| Compound | Space group | Case | Theory | Remark | Mean atomic volume [Å³/atom] | experiment |
|---|---|---|---|---|---|---|
| CdCl2-type NiCl2 | - | - | rev-vdW-DF2 | - | 19 | volume = 20.31 Å³/atom (diffraction) |
| MgCd2O3 | Cmc21 | - | MACE-MPA-0 (machine-learned potential) | - | 15 | - |
| SnGe4Te5 | I4/mmm | - | PET-OMat-S (machine-learned potential) | - | 28 | - |
| ScGaO3 | R32 | at 8 GPa | PET-OMAD-S (machine-learned potential) | - | 10 | - |
| In2Ga3P4As | Imm2 | -1.6% biaxial strain in the (010) plane | DFT (PBE) | - | 23 | - |
| CoNiSi2 | P21 | -1% uniaxial strain along [001] | MACE-MPA-0 (machine-learned potential) | - | 11 | - |
| Hf2InC MAX phase | - | - | optB88-vdW | - | 18 | - |
| Hf3Zr4N7 | C2/m | +3% biaxial strain in the (100) plane | PET-OMat-S (machine-learned potential) | - | 12 | - |
| PdAuBi8 | C222 | -2% biaxial strain in the (100) plane | r2SCAN meta-GGA | - | 29 | - |
| WMoAgAl5 | P4/mmm | +2.4% biaxial strain in the (100) plane | optB88-vdW | - | 16 | - |
| Ti3NbSi8 | Cm | - | DFT (PBE) | - | 15 | - |
| Nb | Im-3m | - | DFT (PBEsol) | - | 17 | volume = 18.07 Å³/atom (diffraction) |
| Si6CGe5 | P3m1 | +3% biaxial strain in the (0001) plane | PET-MAD-S 1.6 (machine-learned potential) | - | 20 | - |
| CsCl-type AgZn | - | +1% uniaxial strain along [111] | DFT-LDA | - | 15 | unstrained AgZn (Pm-3m): volume = 15.72 Å³/atom (diffraction) |
| cubic LaAlO3 | Pm-3m | - | DFT (PBE) | - | 11 | volume = 11.08 Å³/atom (diffraction) |
| LiMnSeTe | Cm | +3% uniaxial strain along [100] | DFT (PBEsol) | - | 24 | - |
| B1 AlN | - | - | SCAN | - | 8 | AlN (P63mc): volume = 10.43 Å³/atom (diffraction) |
| CuAu-I-type MnNi | - | at 3 GPa | DFT (PBE) | doubtful: the run may have ended in a false, metastable or unconverged electronic or spin state | 11 | MnNi (P4/mmm) at ambient pressure: volume = 11.89 Å³/atom (diffraction) |
| In2PAs | P-4m2 | - | DFT-LDA | - | 26 | - |
| LiCuS | F-43m | at 8 GPa | r2SCAN+D3(BJ) | - | 13 | - |
| Ge3Si3N8 | P-6 | +2.4% biaxial strain in the (0001) plane | PET-OMAD-S (machine-learned potential) | - | 12 | - |
| zinc-blende AgI | - | started as I-4m2 | GFN1-xTB (tight binding) | - | 36 | volume = 34.31 Å³/atom (diffraction) |
| InBAlAs3 | Imm2 | - | PET-OMAD-S (machine-learned potential) | - | 21 | - |
| Sc2YN3 | I4/mmm | - | DFT (PBEsol) | - | 12 | - |